Simulation summary

MACE-MPA-0 (machine-learned potential) predicts that Cu3Ni8 (space group No. 12) has a volume of 11.2 Å³/atom.

r2SCAN predicts that RbIF (space group Fmmm) has a volume of 30.4 Å³/atom.

PBEsol predicts that Al8MoTaTi2 (space group No. 6) has a volume of 15.5 Å³/atom.

PBEsol predicts that Be2HgZnSeTe3 (space group Pmm2) has a volume of 25.0 Å³/atom.

PET-OMAD-S (machine-learned potential) gives VWZr2C4 (space group No. 160) a volume of 11.0 Å³/atom.

SevenNet-0 (machine-learned potential) predicts that Al4Pt3Pd3Ca2 (space group No. 65) has a volume of 18.0 Å³/atom.

PBEsol predicts that NiAsO4 (space group No. 109) has a volume of 9.3 Å³/atom.

r2SCAN predicts that GaHg2V (space group No. 123) has a volume of 17.7 Å³/atom.

r2SCAN gives Ga6AuLa (space group No. 123) a volume of 19.7 Å³/atom.

PBEsol predicts that Mo3VTa2 (space group No. 166) has a volume of 16.1 Å³/atom.

r2SCAN predicts that Pb3SSeTe (space group C2/m) has a volume of 30.2 Å³/atom.

LAK gives GaScMgSe4 (space group No. 16) a volume of 28.2 Å³/atom.

PET-OMat-S+D3(BJ) (machine-learned potential) predicts that HfCu2Se3 (space group No. 11) has a volume of 20.3 Å³/atom.

PET-MAD-S 1.6+D3(BJ) (machine-learned potential) gives Sr2ZnNBi (space group No. 11) a volume of 25.2 Å³/atom.

PBEsol predicts that CrHfSi (space group No. 62) has a volume of 14.7 Å³/atom.

r2SCAN predicts that AlCuZr (space group No. 187) has a volume of 16.8 Å³/atom.

r2SCAN predicts that TaZr2Ge2 (space group No. 127) has a volume of 18.4 Å³/atom.

r2SCAN+rVV10 predicts that Se2Te (space group No. 5) has a volume of 28.9 Å³/atom.

PBEsol predicts that Pd8MnV2 (space group No. 12) (remark: doubtful) has a volume of 14.2 Å³/atom.

SevenNet-l3i5 (machine-learned potential) predicts that NiFe2W (space group No. 119) has a volume of 12.1 Å³/atom.

MACE-MPA-0 (machine-learned potential) predicts that CsUO3Cl (space group P21/m) has a volume of 23.8 Å³/atom. In experiments on it, the volume is 22.59 Å³/atom (296 K, diffraction).

r2SCAN predicts that AgZr2Hf (space group No. 123) has a volume of 21.4 Å³/atom.

HSE06 gives Al4Au2PtAg (space group No. 4) a volume of 16.8 Å³/atom.

r2SCAN gives NiCeSi4 (space group No. 63) a volume of 16.2 Å³/atom.

SCAN+rVV10 gives Ag2Pd (space group No. 139) a volume of 16.0 Å³/atom.

PBEsol gives Y4AsTe3 (space group No. 139) a volume of 27.1 Å³/atom.

PBEsol predicts that PtCaO3 (space group No. 182) has a volume of 13.6 Å³/atom. Experiment gives PtCaO3 (Cmcm) a volume of 11.40 Å³/atom (diffraction).

r2SCAN gives Au3Sr2BaO6 (space group No. 12) a volume of 20.9 Å³/atom.

r2SCAN predicts that Ag16SiGe (space group No. 12) has a volume of 17.1 Å³/atom.

HSE06 predicts that AlSc3YN5 (space group No. 44) has a volume of 11.5 Å³/atom.

MACE-MPA-0 (machine-learned potential) predicts that Rb4K2AsBi (space group P3m1) has a volume of 46.5 Å³/atom.

r2SCAN predicts that Al2Pt2NiTi (space group No. 6) has a volume of 14.1 Å³/atom.